Crystal & Symmetry & Case & Theory & Remark & Incompressibility [GPa] & expt. \\
\hline
rhombohedral CaH$_{4}$Ti & R$\bar{3}$m & on the lattice of SrTiH4 & HISS & - & 52 & - \\
tetragonal AuCs$_{4}$O$_{2}$RbSe & P4/mmm & - & SevenNet-0 (machine-learned potential) & - & 17 & - \\
orthorhombic IrRhV$_{3}$ & Cmcm & - & PET-OMat-S (machine-learned potential) & - & 202 & - \\
orthorhombic OSn & Pnma & on the lattice of PbO & rev-vdW-DF2 & - & 17 & OSn (P4/nmm): bulk modulus = 35 GPa (powder, energy-dispersive X-ray diffraction under pressure) \\
triclinic C$_{16}$H$_{10}$ZnN$_{4}$O$_{2}$ & P$\bar{1}$ & - & rVV10 & - & 19 & - \\
cubic Au$_{3}$Co & Pm$\bar{3}$m & - & PET-OMat-S (machine-learned potential) & not the ground state & 133 & - \\
trigonal BrRhS & P3m1 & - & rev-vdW-DF2 & - & 39 & - \\
trigonal Mg$_{3}$Se$_{4}$Te$_{2}$Zn$_{3}$ & P3m1 & on the lattice of Mg3Cd3Se4Te2 & GGA-PBEsol & - & 30 & - \\
cubic ordered NbW$_{0.5}$Mo$_{0.5}$ & Fm$\bar{3}$m & - & GGA-PBEsol & - & 244 & - \\
Sn5S3SeTe & R3m & - & SevenNet-l3i5 (machine-learned potential) & - & 36 & - \\
tetragonal Hg$_{2}$MgTe$_{4}$Zn & I$\bar{4}$2m & - & optB88-vdW & - & 43 & - \\
tetragonal Cd$_{2}$CuScTe$_{4}$ & I$\bar{4}$2m & - & GAM & - & 31 & - \\
orthorhombic CSe$_{2}$ & Cmce & at 0.5 GPa & r²SCAN+D3(BJ) & - & 10 & - \\
hexagonal Ga$_{2}$PdPtSc$_{2}$ & P$\bar{6}$m2 & - & GGA-PBEsol & - & 127 & - \\
monoclinic Ba$_{3}$Ge$_{4}$In$_{2}$ & C2/m & - & PET-OMAD-S (machine-learned potential) & - & 40 & - \\
rhombohedral AsBrSr$_{2}$ & R$\bar{3}$m & on the lattice of Sr2AsCl & GGA-PBEsol & - & 39 & - \\
Zr3Pt4As4 & I-42m & on the lattice of Zr3Pt4Sb4 & r²SCAN & - & 69 & - \\
orthorhombic Co$_{2}$CuZr$_{3}$ & Cmmm & - & EAM (force field) & - & 127 & - \\
trigonal Cl$_{6}$IrLiTl & P312 & - & MACE-MPA-0 (machine-learned potential) & doubtful: it relaxed to a cell whose proportions differ from the given one's by over 8% & 12 & - \\
tetragonal AgGaHg$_{2}$Te$_{4}$ & I$\bar{4}$2m & - & PET-OMat-S (machine-learned potential) & - & 35 & - \\
cubic OPb & Fm$\bar{3}$m & - & GGA-PBEsol & - & 101 & OPb (phase not stated): bulk modulus = 23.1 GPa \\
tetragonal CoIr$_{2}$Zr & P4/mmm & - & HSE & - & 266 & - \\
triclinic C$_{18}$H$_{12}$N$_{2}$Se$_{2}$ & P$\bar{1}$ & - & r²SCAN+D3(BJ) & doubtful: it relaxed to a cell whose proportions differ from the given one's by over 8% & 13 & - \\
tetragonal Ba$_{2}$F$_{2}$Fe$_{2}$OSe$_{2}$ & I4/mmm & - & GGA-PBEsol & - & 68 & - \\